First-principles data

Formula & Symmetry & Case & Method & Remark & Result & measured \\
\hline
Sr$_3$YIr$_8$ & Cm & neutral iridium vacancy (site 3 of 4), 36-atom host supercell & DFT-r2SCAN & - & near-Fermi-level density of states (DOS, window half-width ≈ 0.4 eV) 0.730 states/eV per atom & - \\
RuPtZnAl & F$\bar{4}$3m & neutral zinc-on-ruthenium antisite, 32-site supercell, all Δμ = 0 relative to the elemental phases & DFT-PBEsol & doubtful & ΔE$_f$ 0.3 eV & - \\
TaMnGe & P-62m & (10-10) surface, 5.6 Å film & DFT-PBEsol & - & surface energy σ 2.7 J m⁻² & - \\
Sr$_2$Ti$_3$O$_8$ & C2/m & tantalum atom occupying a titanium lattice site (site 2 of 2), 1 in every 6 substituted & DFT-r2SCAN & - & net spin magnetisation per cell 1 Bohr magnetons; largest atomic spin magnetic moment 0.444 Bohr magnetons & - \\
Sc3ZrO6 & P21/m & neutral O vacancy (site 2 of 6), 40-atom cell, from the pure elements & DFT-PBEsol & - & ΔE$_f$ 6.8 eV & - \\
CoS2Cl2 & C2/m & (001) surface, 13.9 Å film & DFT-r2SCAN & - & mean distance to the closest neighbouring atom 2.129 angstrom; distance between the top and bottom atomic planes of the slab 13.07 angstrom; minimum nearest-neighbour distance 1.912 angstrom & - \\
ordered Mg$_{0.75}$Zn$_{0.25}$Se$_{0.625}$S$_{0.125}$Te$_{0.25}$ & Fmm2 & - & DFT-HSE06 & - & calculated band gap 2.5 eV & - \\
VSe$_2$H & R3m & two-dimensional structure, 3-layer stack & r2SCAN+D3(BJ) & - & calculated E$_g$^dir 1.876 eV & - \\
Ga$_4$Al$_3$As$_7$ & P1 & neutral aluminum-on-gallium antisite (site 1 of 2), 42-site supercell, all Δμ = 0 relative to the elemental phases & DFT-PBEsol & - & ΔE$_f$ -0.2 eV & - \\
Mn$_3$CuAl$_4$ & P4/mmm & neutral aluminum vacancy (next to 4 Al, 4 Cu and 4 Mn), 32-atom host supercell & DFT-r2SCAN & - & near-Fermi-level density of states (DOS, window half-width ≈ 0.4 eV) 0.471 states/eV per atom; spin polarization around the Fermi energy -26.78 %; net spin magnetisation per cell 33.67 Bohr magnetons; largest atomic spin magnetic moment 3.114 Bohr magnetons & - \\
η-AuSn$_4$ & Ccce & - & DFT-r2SCAN & - & length of lattice vector a 6.490 angstrom; unit-cell edge length b 12.03 angstrom; c 6.533 angstrom; ρ 8.746 g cm⁻³; mean distance to the closest neighbouring atom 2.892 angstrom; mean bond length at the Au site for 8-fold coordination 2.897 angstrom & a = 6.547, b = 11.757, c = 6.496 Å (X-ray diffraction, on the paper's own axes); AuSn4 (η, PtSn4 type, Aea2): density = 9.2 g/cm³ \\
W$_3$B & Cmcm & - & DFT-PBEsol & - & volume 13 Å^3/atom & - \\